Simulation summary

| formula | space group | case | functional | remark | result | observed |
|---|---|---|---|---|---|---|
| VCuGa2 | P4/mmm, #123 | neutral Ga antisite on the vanadium site (Ga_V), supercell of 32 atoms | DFT-HSE06 | - | density of states within about 0.4 eV of the Fermi level 0.318 states/eV per atom | - |
| Fe4Pt2Pd3 | C2/m | - | DFT-PBEsol | - | bulk modulus 212 GPa | - |
| Rb2VSe5 | C2, #5 | (001) surface plane, 4.9 Å thick film | HISS | not the ground state; doubtful: this k-mesh is coarse for a metal | ionization energy 5.01 eV | - |
| orthorhombic lanthanum yttrium oxide | - | (100) surface plane, 6.0 Å thick film | HISS | - | calculated band gap 4.79 eV | - |
| La2ZnTiO6 (lanthanum zinc titanate) | P21/c, #14 | (010) surface plane, 8.4 Å thick film | BEEF-vdW | - | calculated band gap 3.03 eV | bulk La2ZnTiO6 (P21/c): band gap 3.9 eV (powder, diffuse reflectance) |
| Sc2Cu2Zn | P4/mbm, #127 | In substitutional on Zn (In_Zn), 1 of 6 replaced | DFT-r2SCAN | - | substitution energy -0.82 eV | - |
| MnFe2Co3 | Cmmm, #65 | - | DFT-PBEsol | - | density of states within about 0.2 eV of the Fermi level 1.230 states/eV per atom; spin polarisation near the Fermi level -13.43 %; largest spin moment on one atom 2.567 μB | - |
| RuRh8 | - | film with its surfaces parallel to the (100) planes, ~8 Å slab cut parallel to {110} of the cubic parent structure, with Co occupying the outermost Rh sites | HSEsol | - | calculated band gap 0.00 eV | - |
| Mg2Pd5Au5 | C2/m | neutral Au vacancy (next to 2 Au, 4 Mg and 6 Pd), 36-atom cell | r2SCAN+SOC | - | density of states within about 0.4 eV of the Fermi level 0.375 states/eV per atom | - |
| CdSiAsP | I212121 | - | HISS | - | mean electron effective mass 0.31 m_e | - |
| ordered Hg0.5Zn0.5Te | Pna21, #33 | (100) surface plane, 11.5 Å thick film | DFT-r2SCAN | - | calculated smallest direct gap 1.261 eV | - |
| BaMnCoP2 | I-4m2, #119 | - | optB88-vdW | - | density of states within about 0.2 eV of the Fermi level 0.553 states/eV per atom | - |
| Cs2Cu3HfF12 | R-3m, #166 | neutral Cu interstitial (Cu_i), supercell of 36 atoms | DFT-r2SCAN | not the ground state; doubtful | calculated widest gap near the Fermi level 1.579 eV | - |
| ZrVGe | I4/mmm | (001) surface, 21.6 Å film | PBEsol+SOC | - | density of states within about 0.2 eV of the Fermi level 0.641 states/eV per atom | - |
| TiMo2Ga2 | P4/mbm, #127 | - | DFT (LDA) | - | density of states within about 0.2 eV of the Fermi level 0.415 states/eV per atom | - |
| Ni5Al | P-62m, #189 | - | MACE-MPA-0 (machine-learned potential) | - | shear modulus (Hill average) 68.85 GPa; Young's modulus (Hill average) 182.8 GPa; elastic constant C11 274.6 GPa; elastic constant C12 148.0 GPa; elastic constant C13 101.7 GPa; elastic constant C33 336.0 GPa | - |
| Ag2Zn3Ga2 | C2/m | (001) surface, 6.5 Å film | GAM | - | density of states within about 0.2 eV of the Fermi level 0.305 states/eV per atom | - |
| La2RuNi3As4 | C222, #21 | P substitutional on As (P_As) (site 2 of 3), 1 of 12 replaced | DFT-HSE06 | doubtful: it includes the strain energy of another functional's geometry | substitution energy -0.31 eV | - |
| YAu | Cmcm, #63 | (100) surface plane, 5.5 Å thick film | r2SCAN+SOC | - | density of states within about 0.2 eV of the Fermi level 0.667 states/eV per atom | - |
| RbCu2I3 | Pnma | (100) surface, 13.9 Å film | SCAN+rVV10 | - | electron affinity 2.06 eV | - |
| ScZrN2 | R-3m, #166 | (11-20) surface plane, 11.2 Å thick film | DFT-HSE06 | - | calculated band gap 0.00 eV | - |
| WV2IrO8 | Imm2, #44 | (100) surface plane, 9.8 Å thick film | DFT-PBEsol | - | density of states within about 0.2 eV of the Fermi level 0.236 states/eV per atom; spin polarisation near the Fermi level 20.44 %; largest spin moment on one atom 1.232 μB | - |
| FeCo2Ga | Fm-3m, #225 | Pt substitutional on Fe (Pt_Fe), 1 of 8 replaced | DFT-PBEsol | - | density of states within about 0.4 eV of the Fermi level 0.528 states/eV per atom; spin polarisation near the Fermi level -16.99 %; net spin moment of the cell 38.06 μB; largest spin moment on one atom 2.774 μB | - |
| RuCuCo2Al4 | I4/mmm, #139 | - | r2SCAN+SOC | - | density of states within about 0.4 eV of the Fermi level 0.353 states/eV per atom | - |